Simulation summary

Calculations on MgTi3O6 (space group R3) with r²SCAN yield a formation energy from the elements of -3.2 eV/atom.
With r²SCAN, we obtain for Y₂Mn₂Cm₂O₅Te₂F₂ (space group C2) a formation energy from the elements of -2.9 eV/atom.
With r2SCAN+U, we obtain for Mg5V3O8 (space group R-3m) a formation energy from the elements of -2.7 eV/atom.
Calculations on Ti3VFe4Sb4 (space group I-42m) with r²SCAN yield a formation energy from the elements of -0.3 eV/atom.
With r²SCAN, we obtain for LaTiVO6 (space group P-1) (no spin) a formation energy from the elements of -3.3 eV/atom.
With r2SCAN+U, we obtain for Co1 Fe1 O5 V1 (space group C2/c) a formation energy from the elements of -1.9 eV/atom.
Calculations on Au1 Fe1 Pd2 (space group P4/mmm) with r²SCAN yield a formation energy from the elements of -0.2 eV/atom.
Calculations on N2 Ta3 (space group P6₃/mmc) with r²SCAN yield a formation energy from the elements of -1.0 eV/atom.
With r2SCAN+rVV10, we obtain for Br1 O6 P2 Pm1 (space group P2₁) a formation energy from the elements of -2.6 eV/atom.
Calculations on CaAg4MgO4 (space group P21) with r²SCAN yield a formation energy from the elements of -1.3 eV/atom.
Calculations on Cu1 O5 Sc3 (space group P2₁/m) with r²SCAN yield a formation energy from the elements of -3.2 eV/atom.
With r²SCAN, we obtain for copper aluminum sulfide (CuAlS₂) (space group Pmc2₁) a formation energy from the elements of -1.0 eV/atom.
With GGA-PBEsol, we obtain for Mo3Fe (space group Pm-3n) a formation energy from the elements of 0.1 eV/atom.
With r2SCAN+rVV10, we obtain for O1 Sn1 Zn1 (space group R3m) a formation energy from the elements of -0.9 eV/atom.
Calculations on B2 Fe2 Re1 Y1 (space group R3̄m) with r²SCAN yield a formation energy from the elements of -0.3 eV/atom.
Calculations on ferrous oxide (FeO) (space group I4/mmm) with r2SCAN+U yield a formation energy from the elements of -1.4 eV/atom. When FeO (Fm-3m) is measured, the formation enthalpy is -1.41 eV/atom (powder, tabulated thermochemical value).
With r2SCAN+U, we obtain for Cr1 Fe2 Lu1 O6 (space group P1) a formation energy from the elements of -2.4 eV/atom.
With r2SCAN+U, we obtain for Cu3 O5 Sr2 (space group Cmmm) a formation energy from the elements of -1.7 eV/atom.
With r²SCAN, we obtain for Co1 Fe2 Mn1 (space group I4/mmm) a formation energy from the elements of 0.0 eV/atom.
Calculations on N2 Ta1 Ti2 (space group C2/m) with r²SCAN yield a formation energy from the elements of -1.6 eV/atom.
Calculations on MoAgSi2 (space group Pmmn) with r²SCAN yield a formation energy from the elements of -0.1 eV/atom.
With r²SCAN, we obtain for Al1 B3 Co1 H1 O8 (space group Cmce) a formation energy from the elements of -2.3 eV/atom.
Calculations on Al3 Ba1 Ti5 (space group P2₁/m) with r²SCAN yield a formation energy from the elements of -0.2 eV/atom.
Calculations on Cr1 Nb1 Ru1 Se6 (space group P1) with r2SCAN+rVV10 yield a formation energy from the elements of -0.7 eV/atom.